DFT results

## lanthanum bromide (No. 63)
SevenNet-l3i5+D3(BJ) (machine-learned potential) results
energy of formation: -2.28 eV/atom
measured: LaBr3 (P63/m): formation enthalpy -907.3 kJ/mol (powder, 298.15 K, solution calorimetry in HCl)